Calculated properties

| Compound | Space group | measured | Theory | Remark | Heat of formation [eV atom⁻¹] |
|---|---|---|---|---|---|
| BaMgF2Br2 | Cm, no. 8 | - | RPBE | - | -2.8 |
| cubic double perovskite Sr2NiMoO6 | - | Sr2NiMoO6 (I4/m): formation enthalpy -2418 kJ/mol (powder, 298.15 K, drop solution calorimetry) | DFT (PBE) | doubtful: it includes the strain energy of another functional's geometry | -2.2 |